Simulation summary

PBE predicts that Sn$_2$GeSiO$_8$ (#47) (under biaxial strain of +2% in the (100) plane, other dimensions fixed) has an effective mass of electrons of 0.18 mₑ. r2SCAN+D3(BJ) predicts that LaIn$_3$ (#221) (remark: doubtful) has an average electron speed at the Fermi level of 6.089 10⁵ m/s. PBE gives TaOS (#65) (remark: without LO-TO splitting) a highest-frequency Γ mode without LO–TO splitting of 592 cm^-1. PBEsol gives Ga4Al2N3P3 (P3m1) a lattice parameter a of 3.480 angstrom, a c-axis lattice parameter of 17.31 angstrom, a D$_{calc}$ of 4.279 g cm⁻³, an average nearest-neighbor distance of 2.062 angstrom, a smallest first-neighbour distance of aluminum of 1.887 angstrom and a maximum distance from Al to its first-shell neighbors of 2.064 angstrom. PBEsol gives La2BiO2 (I4/mmm) a lattice parameter a of 4.030 angstrom, a c-axis lattice parameter of 14.06 angstrom, a D$_{calc}$ of 7.546 g cm⁻³ and an average nearest-neighbor distance of 2.613 angstrom. Experimentally, it has a = 4.084 Å (powder). r²SCAN predicts that ScInN2 (P4/mmm) (+1% uniaxial strain along [110]) has an effective mass of electrons of 0.13 mₑ. PBE+D3(BJ) gives Ga$_2$AlAs$_3$ (#119) an average volume per atom of 23.0 Å³/atom. PBE+D3 gives Mg5ZnO6 (P4/mmm) a formation energy of -2.72 eV per atom.